DFT-r2SCAN predicts that AgSbO3 in C2/m, monoclinic has a stiffness coefficient c44 of 4.5 GPa, a stiffness coefficient c55 of 15.0 GPa, a stiffness coefficient c66 of 46.0 GPa, a stiffness coefficient c15 of 4.3 GPa, a stiffness coefficient c25 of -8.0 GPa and a stiffness coefficient c35 of -15.2 GPa.

r²SCAN+rVV10 gives CaCuCrTe3 in P21/m a stiffness coefficient c11 of 53.1 GPa, a stiffness coefficient c12 of 27.7 GPa, a stiffness coefficient c13 of 41.2 GPa, a stiffness coefficient c22 of 110 GPa, a stiffness coefficient c23 of 30.5 GPa and a stiffness coefficient c33 of 77.0 GPa.

DFT-r2SCAN gives SnRh2Ca2 in C2/c, monoclinic a stiffness coefficient c44 of 29.6 GPa, a stiffness coefficient c55 of 33.2 GPa, a stiffness coefficient c66 of 38.6 GPa, a stiffness coefficient c15 of -19.7 GPa, a stiffness coefficient c25 of -2.0 GPa and a stiffness coefficient c35 of -5.6 GPa.

r²SCAN+rVV10 predicts that MoTa2SeS5 in Cm, monoclinic has a stiffness coefficient c44 of 12.1 GPa, a stiffness coefficient c55 of 13.4 GPa, a stiffness coefficient c66 of 72.2 GPa, a stiffness coefficient c15 of -3.3 GPa, a stiffness coefficient c25 of 3.6 GPa and a stiffness coefficient c35 of -0.4 GPa.

DFT-r2SCAN predicts that Zr4HfSc3 in Pmn21, orthorhombic has a stiffness coefficient c11 of 142 GPa, a stiffness coefficient c12 of 51.9 GPa, a stiffness coefficient c13 of 45.7 GPa, a stiffness coefficient c22 of 137 GPa, a stiffness coefficient c23 of 51.6 GPa and a stiffness coefficient c33 of 145 GPa.

DFT-r2SCAN gives GaBiSr3O6 in P21/c, monoclinic a stiffness coefficient c44 of 50.7 GPa, a stiffness coefficient c55 of 53.4 GPa, a stiffness coefficient c66 of 42.3 GPa, a stiffness coefficient c15 of 1.8 GPa, a stiffness coefficient c25 of 1.5 GPa and a stiffness coefficient c35 of 2.4 GPa.

DFT-r2SCAN predicts that AuNiMg4La2 in Amm2, orthorhombic has a stiffness coefficient c11 of 73.8 GPa, a stiffness coefficient c12 of 48.0 GPa, a stiffness coefficient c13 of 31.9 GPa, a stiffness coefficient c22 of 73.1 GPa, a stiffness coefficient c23 of 40.6 GPa and a stiffness coefficient c33 of 99.4 GPa.

r²SCAN+rVV10 predicts that C11H11BrN2O2S in P-1, triclinic has a stiffness coefficient c24 of 3.6 GPa, a stiffness coefficient c25 of -1.2 GPa, a stiffness coefficient c26 of -6.4 GPa, a stiffness coefficient c34 of -1.2 GPa, a stiffness coefficient c35 of 0.6 GPa and a stiffness coefficient c36 of 0.9 GPa.

DFT-r2SCAN gives MgAl2O4 spinel in Fd-3m a stiffness coefficient c11 of 283 GPa, a stiffness coefficient c12 of 159 GPa and a stiffness coefficient c44 of 154 GPa. Measurements on it find a C11 of 281.3 GPa (293 K, resonant sphere technique), a C12 of 153.7 GPa (spinel, single crystal) and a C44 of 156.5 GPa (spinel, single crystal, 300 K).

DFT-r2SCAN predicts that NiYBaS3 in Cmcm, orthorhombic has a stiffness coefficient c44 of 11.6 GPa, a stiffness coefficient c55 of 33.7 GPa and a stiffness coefficient c66 of 46.1 GPa.

DFT-r2SCAN predicts that Zr4SiC3 in P63/mmc, hexagonal has a stiffness coefficient c11 of 361 GPa, a stiffness coefficient c12 of 94.9 GPa, a stiffness coefficient c13 of 108 GPa, a stiffness coefficient c33 of 335 GPa and a stiffness coefficient c44 of 145 GPa.

DFT-r2SCAN predicts that Fe2Y3Si4 in C2/m, monoclinic has a stiffness coefficient c11 of 160 GPa, a stiffness coefficient c12 of 74.1 GPa, a stiffness coefficient c13 of 41.6 GPa, a stiffness coefficient c22 of 195 GPa, a stiffness coefficient c23 of 46.4 GPa and a stiffness coefficient c33 of 210 GPa.

DFT-r2SCAN predicts that Np2Pt2In in P4/mbm has a stiffness coefficient c11 of 140 GPa, a stiffness coefficient c12 of 78.9 GPa, a stiffness coefficient c13 of 86.5 GPa, a stiffness coefficient c33 of 142 GPa, a stiffness coefficient c44 of 43.8 GPa and a stiffness coefficient c66 of 43.3 GPa.

r²SCAN+rVV10 gives C7H14NNaO9P2 in P-1, triclinic a stiffness coefficient c45 of 1.2 GPa, a stiffness coefficient c46 of 2.0 GPa and a stiffness coefficient c56 of 2.9 GPa.

r²SCAN+U gives MgGe4V2O12 in P1, triclinic a stiffness coefficient c11 of 177 GPa, a stiffness coefficient c12 of 61.5 GPa, a stiffness coefficient c13 of 88.5 GPa, a stiffness coefficient c22 of 208 GPa, a stiffness coefficient c23 of 88.4 GPa and a stiffness coefficient c33 of 200 GPa.

r²SCAN+U predicts that Cs3Fe2F9 in P63/mmc has a stiffness coefficient c11 of 45.2 GPa, a stiffness coefficient c12 of 22.3 GPa, a stiffness coefficient c13 of 14.2 GPa, a stiffness coefficient c33 of 34.3 GPa and a stiffness coefficient c44 of 12.2 GPa.

DFT-r2SCAN gives RhSr3O6 in C2/m, monoclinic a stiffness coefficient c11 of 188 GPa, a stiffness coefficient c12 of 50.8 GPa, a stiffness coefficient c13 of 85.4 GPa, a stiffness coefficient c22 of 164 GPa, a stiffness coefficient c23 of 95.8 GPa and a stiffness coefficient c33 of 170 GPa.

r²SCAN+U predicts that Sr2Ca2Mn3TiO12 in Pm has a stiffness coefficient c11 of 314 GPa, a stiffness coefficient c12 of 130 GPa, a stiffness coefficient c13 of 127 GPa, a stiffness coefficient c22 of 311 GPa, a stiffness coefficient c23 of 116 GPa and a stiffness coefficient c33 of 321 GPa.

DFT-r2SCAN gives CuCoZr2Ge2 in P3m1, trigonal a stiffness coefficient c11 of 275 GPa, a stiffness coefficient c12 of 111 GPa, a stiffness coefficient c13 of 89.8 GPa, a stiffness coefficient c33 of 218 GPa, a stiffness coefficient c44 of 102 GPa and a stiffness coefficient c14 of 6.1 GPa.

r²SCAN+rVV10 predicts that Tc2CuO8 in P-1, triclinic has a stiffness coefficient c11 of 110 GPa, a stiffness coefficient c12 of 22.4 GPa, a stiffness coefficient c13 of 9.3 GPa, a stiffness coefficient c22 of 42.8 GPa, a stiffness coefficient c23 of 16.3 GPa and a stiffness coefficient c33 of 23.8 GPa.

r²SCAN+rVV10 gives BiPd2Sr in Pmmn, orthorhombic a stiffness coefficient c11 of 108 GPa, a stiffness coefficient c12 of 27.0 GPa, a stiffness coefficient c13 of 40.0 GPa, a stiffness coefficient c22 of 66.7 GPa, a stiffness coefficient c23 of 35.3 GPa and a stiffness coefficient c33 of 70.6 GPa.

DFT-r2SCAN gives GaZnPS in R3m, rhombohedral a stiffness coefficient c11 of 155 GPa, a stiffness coefficient c12 of 50.5 GPa, a stiffness coefficient c13 of 40.9 GPa, a stiffness coefficient c33 of 164 GPa, a stiffness coefficient c44 of 40.2 GPa and a stiffness coefficient c14 of -14.2 GPa.

DFT-r2SCAN gives NbTiMg2N4 in P2/m, monoclinic a stiffness coefficient c46 of -10.4 GPa.

DFT-r2SCAN gives ZrPd2O6 in P-31m, trigonal a stiffness coefficient c11 of 354 GPa, a stiffness coefficient c12 of 172 GPa, a stiffness coefficient c13 of 175 GPa, a stiffness coefficient c33 of 239 GPa, a stiffness coefficient c44 of 132 GPa and a stiffness coefficient c15 of -0.3 GPa.

DFT-r2SCAN predicts that RhSrF6 in R-3, rhombohedral has a stiffness coefficient c15 of -1.4 GPa.

r²SCAN+rVV10 predicts that Sn4SbTeSe2 in P2/m, monoclinic has a stiffness coefficient c46 of 15.0 GPa.

DFT-r2SCAN predicts that Ir2RhCoLa6 in R3, rhombohedral has a stiffness coefficient c15 of 1.3 GPa.

DFT-r2SCAN predicts that Ba3SrO4 in Cmmm has a stiffness coefficient c11 of 133 GPa, a stiffness coefficient c12 of 48.6 GPa, a stiffness coefficient c13 of 56.5 GPa, a stiffness coefficient c22 of 141 GPa, a stiffness coefficient c23 of 48.2 GPa and a stiffness coefficient c33 of 131 GPa.

r²SCAN+rVV10 predicts that SbAsTe3 in C2/m, monoclinic has a stiffness coefficient c44 of 33.8 GPa, a stiffness coefficient c55 of 16.6 GPa, a stiffness coefficient c66 of 9.8 GPa, a stiffness coefficient c15 of -6.5 GPa, a stiffness coefficient c25 of 9.5 GPa and a stiffness coefficient c35 of 0.2 GPa.

DFT-r2SCAN predicts that Na2ZnGeO4 in Pc has a stiffness coefficient c11 of 111 GPa, a stiffness coefficient c12 of 40.3 GPa, a stiffness coefficient c13 of 67.4 GPa, a stiffness coefficient c22 of 112 GPa, a stiffness coefficient c23 of 80.4 GPa and a stiffness coefficient c33 of 125 GPa.

r²SCAN+rVV10 gives ZnTe in F-43m a stiffness coefficient c11 of 73.7 GPa, a stiffness coefficient c12 of 41.4 GPa and a stiffness coefficient c44 of 34.0 GPa. In the lab, ZnTe (F-43m) shows a C11 of 71.34 GPa (cubic, single crystal, 298 K), a C12 of 40.7 GPa (cubic) and a C44 of 31.2 GPa (cubic).

DFT-r2SCAN predicts that La2InN in Cmcm has a stiffness coefficient c11 of 110 GPa, a stiffness coefficient c12 of 38.0 GPa, a stiffness coefficient c13 of 46.5 GPa, a stiffness coefficient c22 of 126 GPa, a stiffness coefficient c23 of 45.4 GPa and a stiffness coefficient c33 of 141 GPa.